According to HSE06, BaGe5 (space group No. 191) (remark: doubtful) has a density of states within about 0.2 eV of the Fermi level of 0.286 states/eV per atom.
According to DD-PBE0, SbO2IF8 (space group No. 14) (at p = 6 GPa) has a computed smallest direct gap of 6.984 eV.
According to MACE-MPA-0 (machine-learned potential), antiperovskite Cu4N has a longitudinal speed of sound in a polycrystal of 5.130 km/s, a transverse speed of sound in a polycrystal of 2.435 km/s and an elastic Debye temperature of 361.8 K.
According to PBEsol, FeTi2Ge2 (space group No. 127) has a formation energy of -0.56 eV/atom.
According to PBEsol, MnPt2Co3 (space group C2/m) (remark: doubtful: two programs disagree under PBEsol) has a density of states within about 0.2 eV of the Fermi level of 1.537 states/eV per atom and a spin polarisation near the Fermi level of -24.31 %.
At the r2SCAN level, Ag3Hg2F7 (space group No. 139) (at p = 16 GPa) shows a volume of 13.2 Å³/atom.
According to PET-OMat-S (machine-learned potential), IrCo4 (space group C2/m) (-0.8% uniaxial strain along [100]) has a volume of 11.7 Å³/atom.
At the PBEsol+DMFT level, AgFeSnSe4 (space group No. 74) ((001) in-plane biaxial strain of +1%) shows a largest lasting moment of a d shell in the paramagnet of 1.010 μB, a largest instantaneous moment of a d shell of 1.795 μB and a mass enhancement of the quasiparticles of 1.985.
According to HSE06, TiZnIn2 (space group No. 123) has a bulk modulus of 93 GPa.
According to SevenNet-0 (machine-learned potential), Pt4CoAl5 (space group No. 123) (constrained to the Rh4CoAl5 lattice) has an elastic constant C11 of 186.8 GPa, an elastic constant C12 of 219.7 GPa, an elastic constant C13 of 225.3 GPa, an elastic constant C33 of 255.8 GPa and an elastic constant C44 of 36.31 GPa.
At the GW (G₀W₀@PBEsol) level, SiCl2F3I (space group Cmce) shows a computed smallest direct gap of 5.153 eV.
At the rev-vdW-DF2 level, GeSb2S4 (space group R3m) (+1.6% biaxial strain in the (0001) plane, other dimensions held) (remark: doubtful: the gap is so narrow that the bands may be crossed or inverted) shows a computed band gap of 0.14 eV.
At the PET-OMAD-S+D3(BJ) (machine-learned potential) level, Cs2PbTe2 (space group No. 72) shows a volume of 45.8 Å³/atom.
At the HSE06 level, BN (boron nitride) (space group No. 160) shows a computed smallest direct gap of 8.986 eV. In experiments on BN (hexagonal (layered), P63/mmc), the smallest direct gap is 6.42 eV (film, 300 K, photocurrent excitation spectroscopy).
According to HSE06+D3, CSe2 (carbon diselenide) (space group No. 64) has a computed smallest direct gap of 3.275 eV.
According to HSE06, BaNiIrSi2 (space group No. 119) (remark: doubtful: it includes the strain energy of another functional's geometry) has a formation energy of -0.68 eV/atom.
At the PBEsol level, Sc6N (space group No. 162) shows a volume of 20.6 Å³/atom.
According to r2SCAN, AgPt3Cu2Al3 (space group No. 25) has a volume of 16.6 Å³/atom.
At the WC level, Cu5Pb (space group No. 12) shows a density of states within about 0.2 eV of the Fermi level of 0.298 states/eV per atom.
According to PBEsol, ZnAl2SiN4 (space group No. 121) (constrained to the ZnAl2GeN4 lattice) has a mean distance to the nearest neighbour of 1.852 Å and a mean distance from the Si site to its 4 nearest neighbours of 1.779 Å.
At the SCAN level, ordered Sn0.5Ge0.5S0.5Se0.5 (space group No. 11) ((001) in-plane biaxial strain of +2%) shows a computed smallest direct gap of 1.359 eV.
At the PBEsol level, La2RhCd4Ge2 (space group I4/mmm) shows a lowest optical phonon at the zone centre (negative if imaginary) of 48.97 cm⁻¹.
At the PET-OMat-S (machine-learned potential) level, Ta3Au3Zn3Al2Ga (space group No. 2) (remark: without LO-TO splitting) shows a highest zone-center phonon frequency of 299 cm-1.
At the HSE06 level, MnPt3O8 (space group No. 166) shows a net magnetic moment of 0.25 μB/atom.